First-principles data

With GW (G0W0@PBE), we obtain for Ca3NP in Pm-3m a computed smallest valence-to-conduction band gap at the same k-point of 1.357 eV.
Calculations on BaPbZr2O6 in Amm2 with PBE0@PBE yield a computed smallest valence-to-conduction band gap at the same k-point of 5.849 eV.
With PBE+D3(BJ), we obtain for Cs3BrI2 in C2/m (at p = 6 GPa) a computed smallest valence-to-conduction band gap at the same k-point of 3.878 eV.
With HSE06@PBE, we obtain for Ga2AlAs3 in P3m1 (using the Ga2AlP3 cell parameters) a computed smallest valence-to-conduction band gap at the same k-point of 2.591 eV.
Calculations on barium monoferrite (BaFe2S4) (uniaxial [100] strain of +2%) with DFT-PBE yield a computed smallest valence-to-conduction band gap at the same k-point of 0.762 eV.
Calculations on alpha-gallium oxide with LAK yield a computed smallest valence-to-conduction band gap at the same k-point of 4.084 eV. When it is measured, the smallest direct gap is 5.3 eV (α (corundum)).
With HSE06@PBE, we obtain for Zn4S3Te in Cm (ε_biax = -3% in the (001) plane) a computed smallest valence-to-conduction band gap at the same k-point of 1.632 eV.
With PBE0@PBE, we obtain for AlGa3N4 in Cm a computed smallest valence-to-conduction band gap at the same k-point of 4.588 eV. In the lab, AlGa3N4 (alloy, P63mc) shows a band gap of 3.95 eV (film, 106 nm, 300 K, spectroscopic ellipsometry).
With DFT-PBEsol, we obtain for SrMnSbF in P4/nmm a computed smallest valence-to-conduction band gap at the same k-point of 0.506 eV.
Calculations on ScTaO4 (scandium tantalate) in P-4m2 with GW (G0W0@PBE) yield a computed smallest valence-to-conduction band gap at the same k-point of 4.086 eV.
Calculations on W4SeS7 in R3m (ε_biax = -0.5% in the (0001) plane) with HSE06@PBE yield a computed smallest valence-to-conduction band gap at the same k-point of 2.032 eV.
With DFT-HSE06, we obtain for HfO2 (hafnium oxide) in Pca21 a computed smallest valence-to-conduction band gap at the same k-point of 6.244 eV. In the lab, HfO2 (phase not stated) shows a smallest direct gap of 5.9 eV.